Computed values

Au2 F15 V2 in P-1 by r2SCAN+U → calculated energy band gap 1.0 eV
Rh2 Sb1 Te2 in C2/m by r2SCAN+rVV10 → calculated energy band gap 0.0 eV
Ag1 F6 Ga1 Tl2 in Fm-3m by an optimally tuned hybrid with spin-orbit coupling → calculated energy band gap 6.8 eV
K1 O3 Os1 in R-3 by HSE → calculated energy band gap 2.1 eV
Br6 O1 Si2 in P4<sub>2</sub>nm by HSE → calculated energy band gap 5.5 eV
B4 H1 Ni1 Ta3 in Pmmm by r²SCAN → calculated energy band gap 0.0 eV
O4 Th1 Ti1 in P2<sub>1</sub>/c by r²SCAN → calculated energy band gap 3.4 eV
MnV4O5 in C2/m by r²SCAN → calculated energy band gap 1.4 eV
ZnHfN2 in P3m1 by GGA-PBEsol → calculated energy band gap 2.2 eV
Cs4 Ge9 in I4mm by HSE → calculated energy band gap 2.1 eV
Cu4 Na1 S4 in R-3m by r²SCAN → calculated energy band gap 0.0 eV
Br2 I3 Nb1 in P-1 by HSE → calculated energy band gap 1.6 eV
Li1 Mn1 P1 in Imma by r²SCAN → calculated energy band gap 1.0 eV
TiS in R-3m by r²SCAN → calculated energy band gap 0.0 eV
Co1 H6 La1 in R-3m by GW (G0W0@HSE06) → calculated energy band gap 3.3 eV
I1 Sb1 Te1 in Pnma by optB86b-vdW → calculated energy band gap 0.7 eV [observed: I1 Sb1 Te1 (phase not stated): optical gap = 1.28 eV (in the basal plane, E perpendicular to c)]
rutile VO2 in P42/mnm by HSE → calculated energy band gap 1.9 eV [observed: VO2 (phase not stated): band gap = 0.61 eV (semiconducting phase, from analysis of transport data, electrical measurements)]
Ca1 Ge1 Mg1 in Pnma by HSE → calculated energy band gap 0.3 eV
Gd1 Pt8 Sn1 in Amm2 by r²SCAN → calculated energy band gap 0.0 eV
Br1 I1 Lu2 O2 in P2<sub>1</sub>/m by HSEsol → calculated energy band gap 4.4 eV
Bi6 Pb1 Te10 in R-3m by HSE → calculated energy band gap 0.8 eV
Rb1 S3 Ta1 in Pnma by HSE → calculated energy band gap 1.5 eV
Bi1 I1 O2 Zn1 in P4mm by G0W0 with spin-orbit coupling → calculated energy band gap 3.0 eV
Ga1 S1 in R3m by HSE → calculated energy band gap 2.6 eV [observed: Ga1 S1 (3-layer polytype, R3m): band gap = 2.53 eV (nanostructure, optical)]